PbLuCuS3 (Cmcm) was studied in rev-vdW-DF2, where its density equals 7.22 g/cm³ and its energy above competing phases equals -16 meV/atom. When PbLuCuS3 (phase not stated) is measured, the density is 7.124 g/cm³ (orthorhombic, calculated from X-ray cell).
La5Cr3Tc3O18 (Cm) was studied in r2SCAN meta-GGA, where its volume equals 12.4 Å³ per atom.
KNiF4 (Cmcm) was studied in r2SCAN+U, where its volume equals 14.1 Å³ per atom.
LiBaLaWO6 (P2_1) was studied in HSE06 hybrid DFT, where its formation energy equals -2.81 eV per atom.
D019 Fe3Ga (P6_3/mmc) was studied in PET-OMATPES scaled to r2SCAN, in a cluster expansion on structures that the potential relaxed and DFT didn't, where its share of antisites at 1000 K by a learned potential's cluster expansion, scaled to DFT equals 2.8 %, its temperature of full disorder by a learned potential's cluster expansion, scaled to DFT equals 1322 K, its ordering energy by a learned potential's cluster expansion, scaled to DFT equals 73 meV per atom and its disordering temperature equals 1299 K.
Within r2SCAN+U, Li2CoInO4 (C2/m) is found to have a net magnetic moment of 0.00 μB per atom.
Te (Immm) was studied in DFT (PBE), where its net magnetic moment equals 0.00 μB per atom.
Within r2SCAN meta-GGA, Cs4Mn3V4O15 (C2/m) is found to have a volume of 18.8 Å³ per atom.
Within HSE06 hybrid DFT, KGaCl4 (I-4) is found to have a calculated least direct gap of 6.07 eV.
Within r2SCAN+rVV10, In2SiF6 (Fm-3m) is found to have a shear modulus of 3.3 GPa and a Young's modulus of 9.5 GPa.
tetragonal LiYbF4 was studied in r2SCAN+rVV10, where its volume equals 11.4 Å³ per atom. In experiments on it, the volume is 11.63 Å³/atom (diffraction).
Within r2SCAN+D4, SbAsClF7 (P-1) is found to have a formation energy of -2.18 eV per atom.
Within r2SCAN+D4, pyrophyllite-1Tc (AlSi2O5(OH)) is found to have a formation energy of -2.84 eV per atom. When AlSi2O5(OH) (P-1) is measured, the formation enthalpy is -5640 kJ/mol for Al2Si4O10(OH)2 (pyrophyllite, 298.15 K).
Within r2SCAN meta-GGA, FeNi4P (Pmn21) is found to have a formation energy of -0.20 eV per atom.
AlAcF6 (R-3m) was studied in HSE06 hybrid DFT, where its calculated least direct gap equals 9.95 eV.
Within r2SCAN meta-GGA, RaN2 (C2/c) is found to have a formation energy of -0.51 eV per atom.